DFT results

We ran r2SCAN+rVV10 on La3NbO7 (Cmcm) (+2.4% uniaxial strain along [010]) and found that its calculated smallest direct gap is 3.563 eV.
When strontium cobalt oxide (SrCo₃O₄) (Cmmm, orthorhombic) is calculated with PBEsol+U, the density of states within about 0.2 eV of the Fermi level is 0.463 states/eV per atom, the spin polarisation near the Fermi level is -76.45 % and the largest spin moment on one atom is 2.736 μB.
We ran rMS-RPBEl on C₇H₇NO₂Te₄ (P2₁/c, monoclinic) and found that its hole mass (harmonic mean over directions) is 1.431 m_e.
We ran PET-MAD-S 1.6 (machine-learned potential) on ordered BaMo₀.₅W₀.₅O₄ (I4̄, tetragonal) and found that its volume is 17 Å³ per atom.
When CuAg3Hg2Si2S8 (P1) (at 1 GPa) is calculated with AM05, the mean electron mass is 0.19 electron masses.
When Nb₄Ga₂GeC (P3̄m1, trigonal) is calculated with SevenNet-l3i5 (machine-learned potential) (remark: doubtful: it relaxed to a cell whose proportions differ from the given one's by over 8%), the elastic constant C44 is 76.96 GPa, the Poisson's ratio (Hill average) is 0.357, the longitudinal speed of sound in a polycrystal is 5.454 km/s, the transverse speed of sound in a polycrystal is 2.568 km/s and the elastic Debye temperature is 339.3 K.
When Bi₂O₂Te (I4/mmm, tetragonal) is calculated with N12, the density of states within about 0.4 eV of the Fermi level is 0.071 states/eV per atom.
We ran PET-OMat-S (machine-learned potential) on BaBe₂CdB₂O₆F₂ (P3̄, trigonal) and found that its bulk modulus is 83 GPa.
We ran DFT-PBEsol on Na3TaSe4 (I-42m) (remark: doubtful: two programs disagree under PBEsol) and found that its hole mass (harmonic mean over directions) is 1.708 m_e.
When Mn4N (Pm-3m) is calculated with DFT-PBEsol (remark: doubtful), the volume is 10 Å³ per atom. Measurements on it find a volume of 11.57 Å³/atom (diffraction).
When ordered Ga₁.₇₅Al₀.₂₅NP (P3m1, trigonal) (sheared by +1.12% between the [0001] and [112̄0] axes) is calculated with DFT-PBEsol, the energy relative to the unstrained cell is 0.302 meV/atom and the shear stress is 0.560 GPa.
We ran DFT-r2SCAN on sodium copper nitride (Na₅CuN₂) (I4/mmm, tetragonal) (at 2 gigapascals) and found that its lattice constant a is 6.553 Å, its lattice constant c is 8.070 Å, its density is 1.979 g/cm³, its mean distance to the nearest neighbour is 2.125 Å, its shortest distance from Na to its first shell of neighbours is 2.203 Å and its longest distance from Na to its first shell of neighbours is 2.324 Å.
We ran rVV10 on C₅H₄I₂OS₂ (C2/c, monoclinic) and found that its bulk modulus is 15 GPa.
We ran optB88-vdW on lithium yttrium scandium telluride (Li₄YSc₃Te₈) (C2/m, monoclinic) and found that its mean electron mass is 0.41 electron masses.
We ran WC on PdCoPt2 (P4/mmm) and found that its net moment is 0.7 μB per atom.
We ran r2SCAN+D4 on C₂H₄S₂ (Pna2₁, orthorhombic) (at 1.5 gigapascals) and found that its volume is 12 Å³ per atom.
When titanium tantalum molybdenum carbide (Ti₂TaMoC₃) (P1̄, triclinic) ((010) biaxial strain, ε = -1%) is calculated with DFT-HSE06, the volume is 11 Å³ per atom.
When lanthanum niobium oxide (La₅Nb₂O₁₂) (C2/m, monoclinic) (+1.5% uniaxial strain parallel to [100]) is calculated with DFT-r2SCAN, the density of states within about 0.4 eV of the Fermi level is 0.105 states/eV per atom, the energy relative to the unstrained cell is 1.723 meV/atom and the uniaxial stress, positive in tension is 2.488 GPa.
We ran rVV10 on DyIBr (P2₁/m, monoclinic) and found that its density of states within about 0.2 eV of the Fermi level is 2.295 states/eV per atom, its spin polarisation near the Fermi level is -83.03 % and its largest spin moment on one atom is 4.227 μB.
When cadmium zirconium fluoride (CdZrF₆) (P3̄1c, trigonal) is calculated with DFT-PBEsol, the volume is 16 Å³ per atom.
When YAuOS (Cmme, orthorhombic) ((001) biaxial strain, ε = -1%) is calculated with GW (G0W0@r2SCAN), the calculated smallest direct gap is 0.829 eV.
We ran DFT-HSE06 on high tridymite (SiO₂) (sheared by +0.75% between the [112̄0] and [0001] axes) and found that its calculated smallest direct gap is 7.186 eV, its energy relative to the unstrained cell is 0.149 meV/atom and its shear stress is 0.370 GPa. As measured, unstrained SiO2 (P42/mnm) has an optical gap of 8.75 eV (single crystal, 290 K, optical absorption threshold).
When Li2O8IBr (I-4m2) is calculated with DFT-PBEsol (remark: without LO-TO splitting), the top optical phonon is 866 cm⁻¹.
When CdGa₄As₄Se (Cm, monoclinic) (fixed CdGa₄P₄Se cell) is calculated with DFT-r2SCAN, the calculated smallest direct gap is 1.388 eV.